Calculated properties

L10-ordered MnGa, biaxially strained by +1.5% in the (001) plane by DFT (PBEsol) -> density of states within about 0.2 eV of the Fermi level 0.468 states/eV per atom, mean Fermi velocity 5.113 10⁵ m/s, spin polarisation near the Fermi level -30.62 %, largest spin moment on one atom 2.364 μB, mean in-plane stress, positive in tension 2.913 GPa
TiSnS4 (P3m1, #156) by SevenNet-0+D3(BJ) (machine-learned potential) -> formation energy -0.95 eV per atom
Ta2Nb2AsP3 (Cm, #8), biaxially strained by -2.4% in the (010) plane by DFT (PBEsol) -> volume 15.5 Å³ per atom
MoB (I41/amd) by DFT-LDA -> density of states within about 0.2 eV of the Fermi level 0.321 states/eV per atom
cobalt metal (Co) (Fm-3m, #225) by DFT (PBEsol) -> net magnetic moment 1.64 μB per atom [measured: saturation moment per atom = 1.74 μB (fcc, saturation magnetization)]
Zr3TiSnAl3 (Pm, #6) by DFT (PBE) -> mean distance from the Sn site to its 12 nearest neighbours 3.072 Å
FeAg (R-3m) by DFT (PBE) -> formation energy 0.40 eV per atom
rhodium(IV) oxide (RhO2) (I41/amd, #141) by DFT (PBE) -> formation energy -0.63 eV per atom [measured: RhO2 (P42/mnm): formation enthalpy = -245 kJ/mol (extrapolated from measurements at 850 to 1,050 K, at 298 K, from a solid-state electrochemical cell's emf)]
Na2GeS3 (Cmc21, #36), with the lattice vectors of Ag2GeS3 by rSCAN (remark: doubtful) -> hole mass (harmonic mean over directions) 1.829 m_e
AlPTe4 (I222, #23) by r2SCAN+D3(BJ) -> density 4.595 g/cm³, mean distance to the nearest neighbour 2.500 Å, lattice constant a 6.497 Å, lattice constant b 6.606 Å, lattice constant c 9.570 Å, mean distance from the Te site to its 2 nearest neighbours 2.550 Å
fluorite cadmium(II) fluoride (Fm-3m, #225) by r2SCAN meta-GGA -> calculated band gap 3.44 eV [measured: band gap = 8.0 eV (approximate value)]
HfW2Mo3N6 (P-3m1, #164), (11-20) biaxial strain, ε_∥ = +2.25%, ε_⊥ = 0 by DFT (PBEsol) -> mean distance to the nearest neighbour 2.198 Å, shortest distance from N to its first shell of neighbours 2.183 Å, longest distance from N to its first shell of neighbours 2.292 Å
WReTe4 (P-6m2), at 4 GPa by rev-vdW-DF2 -> volume 23.5 Å³ per atom
gallium orthoniobate (GaNbO4) (I-4m2, #119) by DFT (PBE) -> formation energy -2.19 eV per atom
SiGe (Cm, #8), (001) biaxial strain, ε_∥ = +3.6%, ε_⊥ = 0 by Tersoff (force field) -> energy relative to the unstrained cell 33.14 meV/atom, mean in-plane stress, positive in tension 6.405 GPa
BaSrHfTiO6 (Pmmm, #47) by DFT (PBEsol) -> volume 13.1 Å³ per atom
T′-phase neodymium copper oxide, +5.4% [100]/[001] shear strain by DFT (PBE) -> density of states within about 0.2 eV of the Fermi level 1.394 states/eV per atom, spin polarisation near the Fermi level 94.12 %, largest spin moment on one atom 2.737 μB, energy relative to the unstrained cell 3.710 meV/atom, shear stress 1.716 GPa [measured: Nd2CuO4 (I4/mmm): ordered moment = 1.3 μB (for Nd, roughly, at 0.4 K, by neutron scattering, on a single crystal)]
Ge4SSe3 (P4/mmm) by PET-OMAD-S (machine-learned potential) -> lowest optical phonon at the zone centre (negative if imaginary) -110.9 cm⁻¹
GeSi3 (R3m, #160) by HSE06@PBE -> calculated band gap 1.08 eV
Mo2Pt2Cu (I4mm, #107) by SevenNet-0 (machine-learned potential) -> formation energy -0.20 eV per atom
KInP2S7 (C2, #5), biaxially strained by -3% in the (010) plane by DFT (PBEsol) -> energy relative to the unstrained cell 6.845 meV/atom, mean in-plane stress, positive in tension -1.476 GPa
CoV2Se4 (C2/m), -1% uniaxial strain along [100] by PET-OMAD-S (machine-learned potential) -> energy relative to the unstrained cell 0.813 meV/atom, uniaxial stress, positive in tension -1.652 GPa
ScAlN2 (P4/mmm) by DFT (PBEsol) -> formation energy -1.56 eV per atom
rubidium magnesium trifluoride (RbMgF3) (Pm-3m, #221) by LAK -> mean electron effective mass 0.47 electron masses
Li3Ge2 (P4/mbm, #127) by DFT (PBEsol) (remark: doubtful) -> density of states within about 0.2 eV of the Fermi level 0.277 states/eV per atom
tetragonal tungstic oxide (P4/ncc, #130), biaxially strained by +3% in the (100) plane by DFT (PBE) -> lattice constant c 8.208 Å, density 6.487 g/cm³, mean distance to the nearest neighbour 1.841 Å, shortest distance from O to its first shell of neighbours 1.758 Å, longest distance from O to its first shell of neighbours 1.923 Å, strain normal to the (100) plane -1.558 % [measured: unstrained WO3 (P21/c): density = 7.16 g/cm³ (crystalline, approximate); unstrained WO3 (P4/ncc): a = 5.288, c = 7.863 Å (diffraction)]
rhombohedral Sb (R-3m), -2% biaxial strain in the (0001) plane by DFT-LDA (remark: doubtful) -> density of states within about 0.2 eV of the Fermi level 0.146 states/eV per atom
dilithium carbonate (Li2CO3) (C2/c, #15) by HSE06 hybrid DFT -> calculated smallest direct gap 7.274 eV [measured: optical gap = 7.5 eV (roughly, between 7.1 and 7.6 eV by the onset's assumed shape, at 295 K, by reflection electron energy loss spectroscopy)]
SnGeSi4 (P3m1), -1.5% uniaxial strain along [1-100] by DFT (PBE) (remark: without LO-TO splitting) -> highest zone-center phonon frequency 457 cm⁻¹
Ni4GeSi (P-6m2, #187), under 2.5 GPa pressure by PET-MAD-S 1.6 (machine-learned potential) -> volume 10.9 Å³ per atom
lithium orthogermanate (Li4GeO4) (Cmcm, #63) by DFT (PBEsol) -> mean electron effective mass 0.57 electron masses
W2MoO9 (Cmmm), +2.4% uniaxial strain along [010] by HSE06@PBE -> calculated smallest direct gap 2.533 eV